Li2EuGeS4 (I-42m, No. 121) was studied in rev-vdW-DF2, where its net magnetic moment μ equals 0.87 μB/atom.

Within rVV10, cubic CsPbCl3 is found to have a single-crystal elastic constant C33 of 59.8 GPa, a single-crystal elastic constant C44 of 4.5 GPa and a single-crystal elastic constant C66 of 4.5 GPa. In experiments on CsPbCl3 (Pm-3m), the C44 is 5.04 GPa (by ultrasound).

Sb2O5 (C2/c, No. 15) was studied in DFT (PBE), where its unit-cell parameter a equals 12.885 angstrom, its length of lattice vector b equals 4.903 angstrom, its lattice parameter c equals 5.522 angstrom and its ∠(a, c) equals 103.52 degrees. Measurements on Sb2O5 (C2/c) find a = 12.65, b = 4.78, c = 5.42 Å (powder, X-ray diffraction, on the paper's own axes).

α-NaVO3 (C2/c) was studied in PBE+D3, where its formation enthalpy equals -2.32 eV per atom. Experiment gives it a formation enthalpy of -1145.8 kJ/mol (298 K).

Within LAK, A15 V3Ga (Pm-3n, No. 223) is found to have a volume of 14.8 Å³ per atom.

Within MS2, LuCd4O(BO3)3 (Cm) is found to have a formation enthalpy of -2.04 eV per atom.

Within r2SCAN+rVV10, magnesium oxide (MgO) is found to have a unit-cell parameter a of 4.195 angstrom. In the lab, MgO (Fm-3m) shows a = 4.212 Å (rocksalt, quoted experiment).

Eu2ZnGe2OS6 (P-421m, No. 113) was studied in vdW-DF3-opt2, where its computed VBM–CBM gap equals 0.00 eV. In the lab, it shows a band gap of 2.35 eV (powder, diffuse reflectance).

cubic GaMo4S8 was studied in rVV10, where its unit-cell parameter a equals 9.880 angstrom. Experimentally, GaMo4S8 (F-43m) has a = 9.74 Å (diffraction).

MnGeP2 (I-42d) was studied in r2SCAN meta-GGA, where its spin magnetic moment μS on the manganese atom equals 3.92 μB.

Within DFT (PBE), andradite (Ca3Fe2Si3O12) is found to have a bulk modulus B0 of 135 GPa. In experiments on Ca3Fe2Si3O12 (Ia-3d), the bulk modulus is 157 GPa (andradite garnet, adiabatic).

Within BLYP, chalcopyrite AgAlS2 is found to have a computed direct gap Eg^dir of 1.79 eV. Experiment gives it a band gap of 3.13 eV (chalcopyrite).

double perovskite Cs2NaFeCl6 (Fm-3m, No. 225) was studied in r2SCAN meta-GGA, where its spin magnetic moment μS on the iron atom equals 4.01 μB. As measured, it has an ordered moment of 3.4 μB (for Fe, 1.5 K, neutron powder diffraction).

Within DFT-LDA, ZrSiS (P4/nmm, No. 129) is found to have a unit-cell parameter a of 3.499 angstrom and a lattice parameter c of 7.970 angstrom. When it is measured, a = 3.546, c = 8.055 Å (tetragonal layered).

hexagonal Pd2Ge (P-62m, No. 189) was studied in optB88-vdW, where its net magnetic moment μ equals 0.00 μB/atom.

Heusler Co2TiAl was studied in DFT (PBE), where its spin magnetic moment μS on the cobalt atom equals 0.62 μB. Experimentally, Co2TiAl (Fm-3m) has an ordered moment of 0.35 μB (for Co).